{"compound": "half-Heusler NbCoSb", "method": "r2SCAN+rVV10", "computed band gap [eV]": 0.0}
{"compound": "Cd4Te3Se", "space_group": "Pmm2", "method": "HSE06+D3", "computed band gap [eV]": 1.5}
{"compound": "LuZnGaO4", "space_group": "C2/m", "method": "HSE06", "computed band gap [eV]": 4.0}
{"compound": "Zn3BeS4", "space_group": "R3m", "method": "HSE06", "computed band gap [eV]": 3.8}
{"compound": "Tl2Cu2SnTe4", "space_group": "Fmm2", "method": "HSE06", "computed band gap [eV]": 0.9}
{"compound": "MnP-type CrP", "system": "spin polarization neglected", "method": "r2SCAN", "computed band gap [eV]": 0.0}
{"compound": "AgInTeSe", "space_group": "I2_12_12_1", "method": "HSE06+D3", "computed band gap [eV]": 1.0}
{"compound": "Na2Zn2Se3", "space_group": "C2/c", "method": "HSE06", "computed band gap [eV]": 2.6}
{"compound": "MnFe6Co", "space_group": "R-3m", "method": "r2SCAN", "computed band gap [eV]": 0.0}
{"compound": "Ca7ZnSn16O40", "space_group": "Fmm2", "method": "HSE06", "computed band gap [eV]": 3.2}
{"compound": "Li2HfMoO6", "space_group": "R3", "method": "TASK", "computed band gap [eV]": 3.2}
{"compound": "CaAg8Zn4", "space_group": "I4/mmm", "method": "PBEsol", "computed band gap [eV]": 0.0}
{"compound": "MoO(SO4)", "space_group": "P4/n", "method": "HSE06", "computed band gap [eV]": 0.0}
{"compound": "NaYMgWO6", "space_group": "Pc", "method": "an optimally tuned hybrid with spin-orbit coupling", "computed band gap [eV]": 5.4}
{"compound": "CuCdGaS3", "space_group": "I-42d", "method": "r2SCAN", "computed band gap [eV]": 0.9}
{"compound": "fresnoite-type Sr2TiSi2O8", "method": "HSE06", "computed band gap [eV]": 6.1}
{"compound": "AsPO5", "space_group": "P2_12_12_1", "method": "an optimally tuned hybrid with spin-orbit coupling", "computed band gap [eV]": 5.8}
{"compound": "scheelite-type KTcO4", "method": "an optimally tuned hybrid with spin-orbit coupling", "computed band gap [eV]": 6.1}
{"compound": "Ag3TeSe4", "space_group": "Cmmm", "method": "r2SCAN+rVV10", "computed band gap [eV]": 0.0}
{"compound": "CdZn4Se5", "space_group": "I-4m2", "method": "DD-RSH-CAM with spin-orbit coupling", "computed band gap [eV]": 2.6, "expt.": "Cd0.2Zn0.8Se (alloy, zincblende, F-43m): band gap = 2.37 eV (film, 300 K, spectroscopic ellipsometry)"}
{"compound": "BaSrO2", "space_group": "R-3m", "method": "r2SCAN0", "computed band gap [eV]": 5.0}
{"compound": "In4As3P", "space_group": "P-43m", "method": "r2SCAN", "computed band gap [eV]": 0.3}
{"compound": "K3PS4", "space_group": "Pnma", "method": "an optimally tuned hybrid", "computed band gap [eV]": 5.3}
{"compound": "Na2TiTeO6", "space_group": "R3", "method": "HSE06", "computed band gap [eV]": 4.4}